| compound | symmetry | system | theory | remark | result | expt. |
|---|---|---|---|---|---|---|
| TiMoS2Te2 | P-6m2 | +1.5% biaxial strain in the (0001) plane | LDA | - | density of states N(E) averaged over approximately E<sub>F</sub> ± 0.2 eV 0.682 states/eV per atom; strain energy E<sub>s</sub> 2.971 meV atom⁻¹; mean in-plane stress σ<sub>∥</sub> (positive = tensile) 1.510 GPa | - |
| CuBiS<sub>2</sub> | R3m, no. 160 | - | PET-MAD-S 1.6 (machine-learned potential) | - | volume per atom 24 Å³/atom | CuBiS2 (Pnma): volume 21.85 Å³/atom (diffraction) |
| AlB<sub>5</sub>N<sub>6</sub> | Cm, no. 8 | - | GFN1-xTB (tight binding) | doubtful | effective mass of electrons 1.89 mₑ | - |
| cinnabar HgTe | - | - | PBE | - | calculated E<sub>g</sub> 0.4 eV | HgTe (F-43m): band gap 0 eV (a semimetal, at an unstated temperature) |
| Bi4S3Te3 | R3m | +1% biaxial strain in the (0001) plane, other dimensions held | MACE-MPA-0+D3(BJ) (machine-learned potential) | - | strain energy E<sub>s</sub> 1.757 meV atom⁻¹; mean in-plane stress σ<sub>∥</sub> (positive = tensile) 0.919 GPa | - |
| ordered Ta<sub>0.4</sub>Nb<sub>0.6</sub>N | R-3m, no. 166 | - | optB88-vdW | doubtful: it includes the strain energy of another functional's geometry | E<sub>form</sub> -1.2 eV/atom | - |
| MgZnO2 | P3m1 | -1% biaxial strain in the (0001) plane | LDA | - | out-of-plane strain ε<sub>⊥</sub> for the (0001) orientation 1.141 % | - |
| Si<sub>8</sub>C<sub>7</sub>Ge | P3m1, no. 156 | - | PBE | doubtful: it includes the strain energy of another functional's geometry | E<sub>form</sub> -0.1 eV/atom | - |